Computed values

With DFT (PBEsol), we obtain for tetragonal ordered AlP0.75As0.25 (P-4m2) (remark: without LO-TO splitting) a highest phonon wavenumber at q = 0 (without LO–TO splitting) of 457 cm-1.
With BEEF-vdW, we obtain for rhombohedral S5 Se1 Zr3 (R3) a calculated bandgap energy of 1.05 eV.
Calculations on hexagonal silver copper sulfide (AgCuS) (P6_3/mmc) (in the NaCuS lattice) with HSE03 (remark: without LO-TO splitting) yield a highest phonon wavenumber at q = 0 (without LO–TO splitting) of 215 cm-1.
Calculations on trigonal Ge1 Mg1 O6 Sc2 (P-3m1) (+1.6% biaxial strain parallel to (0001), zero out-of-plane strain) with SevenNet-l3i5 (machine-learned potential) yield a lowest ω_opt(Γ) (< 0 if imaginary) of 40.17 cm-1.
With PET-OMat-S (machine-learned potential), we obtain for Nb3Au (Pm-3n) (+3% biaxial strain in the (111) plane, other dimensions held) (remark: without LO-TO splitting) a highest phonon wavenumber at q = 0 (without LO–TO splitting) of 219 cm-1.
Calculations on orthorhombic Hf1 La1 N1 O2 (I2_12_12_1) with DFT (r2SCAN) yield a one-third of the trace of the high-frequency dielectric tensor of 5.814 and an orientationally averaged refractive index in the long-wavelength limit of 2.411.
With DFT (r2SCAN), we obtain for La2Se3 (P-3m1) a static εr of 19.3.
Calculations on HfZr2PbO8 (I-42m) with DFT (PBEsol) yield an electron band mass of 0.71 m_e.
With vdW-DF2, we obtain for tetragonal Ag1 Hf1 Ru1 Y1 (P4mm) a cell volume per atom of 21.6 Å3/atom.
With optB88-vdW, we obtain for Cu3Au-type MnNi3 a cell volume per atom of 11.2 Å3/atom. In experiments on MnNi3 (Pm-3m), the volume is 11.60 Å³/atom (diffraction).
With PET-OMAD-S (machine-learned potential), we obtain for tetragonal ordered Zr0.5Ti0.5PtSi (P-4m2) a B0 of 170 GPa.
Calculations on tetragonal ordered Rb0.5Li0.5Cl (P4/nmm) with hybrid DFT (HSE06) yield a calculated bandgap energy of 6.08 eV.
With DFT (PBEsol), we obtain for Sr2CdSi (Amm2) (remark: without LO-TO splitting) a highest phonon wavenumber at q = 0 (without LO–TO splitting) of 229 cm-1.
Calculations on tetragonal ordered Sn0.75Ge0.25O2 (P-4m2) (+2% equibiaxial strain in (110)) with DFT (PBEsol) yield a lowest ω_opt(Γ) (< 0 if imaginary) of 54.90 cm-1.
Calculations on hexagonal B1 Ir2 (P6_3/mmc) with r2SCAN+SOC yield a cell volume per atom of 11.8 Å3/atom.
With r2SCAN+D3(BJ), we obtain for tetragonal aluminum thiophosphate (AlPS4) (I-4) a heat of formation of -0.76 eV per atom.
With PET-OMat-S (machine-learned potential), we obtain for Ta2CrRh9 (P-3m1) a B0 of 239 GPa.
With DFT (PBEsol), we obtain for monoclinic ordered Sn0.5Si0.5HfO4 (C2/m) a heat of formation of -2.88 eV per atom.
With AM05, we obtain for Ta5Mo (Cmmm) a cell volume per atom of 17.1 Å3/atom.
With hybrid DFT (HSE06), we obtain for orthorhombic ordered Ga0.75Al0.25P0.5As0.5 (Fmm2) a calculated smallest direct gap of 2.077 eV.
Calculations on trigonal Ba1 Ir1 O6 Pd1 (P312) with MS1 yield a net magnetization of 0.33 μ_B/atom.
With PET-OMAD-S (machine-learned potential), we obtain for orthorhombic barium trisulfide (BaS3) (Aea2) (remark: without LO-TO splitting) a highest phonon wavenumber at q = 0 (without LO–TO splitting) of 469 cm-1.
With DFT (PBEsol), we obtain for rhombohedral ordered Si0.5Ge0.125Sn0.375 (R3m) a B0 of 59 GPa.
Calculations on trigonal Ir2 O6 Sr1 (P-31m) with hybrid DFT (HSE06) yield a calculated bandgap energy of 0.00 eV.